DFT results

- PbGe2C (space group P3m1, #156): r2SCAN+rVV10 density of states within about 0.2 eV of the Fermi energy 0.440 states/eV per atom, average vF 7.473 10⁵ m/s
- fcc Ni: DFT (LDA) density of states within about 0.2 eV of the Fermi energy 1.776 states/eV per atom, average vF 2.726 10⁵ m/s, spin polarization near EF -80.42 %, largest on-site spin moment 0.689 μB, polycrystalline shear modulus in the Voigt-Reuss-Hill approximation 113.9 GPa, VRH-averaged elastic modulus E 298.0 GPa; vs observed: ordered moment = 0.6 μB (for Ni, reduced to saturation at 0 K), shear modulus = 76 GPa (typical value), Young's modulus = 210 GPa (fcc)
- LiNiAl2 (space group Fm-3m), at 8 GPa: DFT (LDA) density of states within about 0.2 eV of the Fermi energy 0.233 states/eV per atom, average vF 9.524 10⁵ m/s
- V2W3C2N3 (space group Pm, #6), +3% (001) biaxial strain: DFT (r2SCAN) density of states within about 0.2 eV of the Fermi energy 0.212 states/eV per atom
- NbTiSi4 (space group F222, #22), at 2.5 GPa: r2SCAN+rVV10 density of states within about 0.2 eV of the Fermi energy 0.241 states/eV per atom
- cubic perovskite BaNbO3, under +1.5% shear between [110] and [001]: DFT (PBE) density of states within about 0.2 eV of the Fermi energy 0.262 states/eV per atom, elastic strain energy 0.796 meV/atom, shear component of the stress tensor 1.211 GPa
- Pb2V2Te5 (space group P-3m1): r2SCAN+rVV10 density of states within about 0.2 eV of the Fermi energy 0.581 states/eV per atom, spin polarization near EF 86.08 %, largest on-site spin moment 2.296 μB
- Li2CrTe2 (space group P-4m2): rSCAN density of states within about 0.2 eV of the Fermi energy 0.374 states/eV per atom, spin polarization near EF 100 %, largest on-site spin moment 3.878 μB
- WMoN2 (space group Pmm2, #25), -2.4% axial strain in the [001] direction: DFT (PBE) density of states within about 0.2 eV of the Fermi energy 0.504 states/eV per atom, average vF 5.608 10⁵ m/s
- LaFeO3 (space group R-3c, #167), treated as non-magnetic: DFT (PBEsol) density of states within about 0.2 eV of the Fermi energy 1.176 states/eV per atom
- ZrTiGe2 (space group R-3m, #166), -1.6% axial strain in the [0001] direction: rev-vdW-DF2 density of states within about 0.2 eV of the Fermi energy 0.256 states/eV per atom, elastic strain energy 0.431 meV/atom, tension-positive uniaxial stress -0.588 GPa
- Sn3C2Ge (space group I-4m2), +2% uniaxial strain along [110], other dimensions held: DFT (PBEsol) (remark: doubtful) density of states within about 0.2 eV of the Fermi energy 0.102 states/eV per atom